LaAlO3 in I4/mcm, +1.5% uniaxial strain along [001]
functional: GGA-PBE
a: 5.365 Å
unit-cell edge length c: 7.787 Å
D_calc: 6.340 g cm⁻³
mean nearest-neighbour distance: 2.046 Å
shortest bond length from Al to its first coordination sphere: 1.915 Å
maximum first-shell bond length around aluminum: 1.947 Å
experiment: unstrained LaAlO3 (pseudocubic perovskite, R-3c): density = 6.51 g/cm³ (single crystal, 298 K)

ordered Sn0.1Si0.4Ge0.5 in I-4m2
functional: GGA-PBE
theoretical band gap: 0.24 eV

HfMoO4F2 in Pmmm
functional: RPBE
density of states N(E) averaged over approximately EF ± 0.2 eV: 0.259 states/eV per atom

Pb2FeNbO6 in P4/mmm, under uniaxial strain of -1% in the [001] direction
functional: SevenNet-0 (machine-learned potential)
remark: not the ground state
strain energy: 0.703 meV/atom
σ_uniaxial (tensile > 0): -1.701 GPa

Al2Cu in P-3m1
functional: revPBE
remark: without LO-TO splitting
highest optical phonon frequency at Γ: 344 1/cm

CaFCl in P4/nmm
functional: HSE06@PBE
theoretical band gap: 7.27 eV

BaSrHfNbO6 in Pmmm
functional: GGA-PBE
density of states N(E) averaged over approximately EF ± 0.2 eV: 0.277 states/eV per atom

FeCo2Pd in P4mm, (110) plane strained biaxially by +2.4%
functional: PET-OMat-S (machine-learned potential)
strain energy: 8.095 meV/atom
average in-plane stress (tensile positive): 4.161 GPa

MoSiC2 in P-4m2, +3% biaxial strain in the (001) plane
functional: GGA-PBE
volume per atom: 12.2 Å^3/atom

Sb2Te3, sheet
functional: SCAN
average electron effective mass: 0.10 m_e

HfNbP2 in P-3m1, P-3m1 order with 25% unlike pairs
functional: PET-MAD-S 1.6 (machine-learned potential)
formation energy from the elements: -1.16 eV atom⁻¹

ZrSSe, isolated sheet
functional: GGA-PBEsol
lowest optical phonon frequency at Γ (imaginary shown as negative): 78.28 1/cm

Co2NCl in P-4m2
functional: PET-MAD-S 1.6 (machine-learned potential)
volume per atom: 12.4 Å^3/atom

Ni3Ru in R-3m
functional: PET-OMat-S (machine-learned potential)
volume per atom: 11.7 Å^3/atom

AlCl3 in C2/m, +2.4% biaxial strain in the (001) plane
functional: PET-MAD-S 1.6+D3(BJ) (machine-learned potential)
strain energy: 8.001 meV/atom
average in-plane stress (tensile positive): 2.339 GPa

Sc4GaAlAs6 in P3m1
functional: GGA-PBE
hole conductivity effective mass (directional harmonic mean): 0.257 m_e

ordered Hf0.25Ti0.75O2 in Immm
functional: PET-OMAD-S (machine-learned potential)
volume per atom: 10.8 Å^3/atom

HfTaSnS6 in P3m1
functional: PBE+SOC
density of states N(E) averaged over approximately EF ± 0.2 eV: 0.251 states/eV per atom

Y2HfNb in Pmm2
functional: GGA-PBEsol
density of states N(E) averaged over approximately EF ± 0.2 eV: 1.222 states/eV per atom
average Fermi velocity: 2.526 10⁵ m/s

aluminum antimonide
functional: PBE+SOC
volume per atom: 30.3 Å^3/atom
experiment: volume = 28.86 Å³/atom (diffraction)

Ge4SSeTe2, sheet, +2% biaxial strain in its plane
functional: GGA-PBE
remark: doubtful
ionization potential (IP): 4.66 eV

potassium cadmium trichloride in Pm-3m
functional: PET-OMAD-S (machine-learned potential)
volume per atom: 27.4 Å^3/atom

Pb3Ge2Te5 in R-3m
functional: PET-OMat-S (machine-learned potential)
formation energy from the elements: -0.26 eV atom⁻¹

CuZn2O3 in Cm
functional: r²SCAN+rVV10
remark: doubtful: it includes the strain energy of another functional's geometry
formation energy from the elements: -1.29 eV atom⁻¹

Pd3Fe in I4/mmm
functional: MACE-MPA-0 (machine-learned potential)
volume per atom: 14.7 Å^3/atom

PrLa3Co8P8 in P4/mmm
functional: GGA-PBE
a: 3.770 Å
unit-cell edge length c: 22.37 Å

DyCo2Ni in R-3m
functional: GGA-PBE
volume per atom: 14.3 Å^3/atom

TaWCo6 in P-6m2
functional: MACE-MPA-0 (machine-learned potential)
bulk modulus B: 244 GPa

ordered Sn0.5Ge0.25Si0.25 in P-4m2
functional: LDA
formation energy from the elements: 0.10 eV atom⁻¹

mullite-type Bi2Al4O9, (001) plane strained biaxially by -0.75%
functional: LAK
average electron effective mass: 0.58 m_e

ordered ZrS1.5Se0.5, isolated sheet, fixed Sn2S3Se cell
functional: r²SCAN+rVV10
ionization potential (IP): 6.47 eV

Li8TiO6 in P63cm, fixed Li8SiO6 cell
functional: LDA
theoretical min. direct gap: 4.335 eV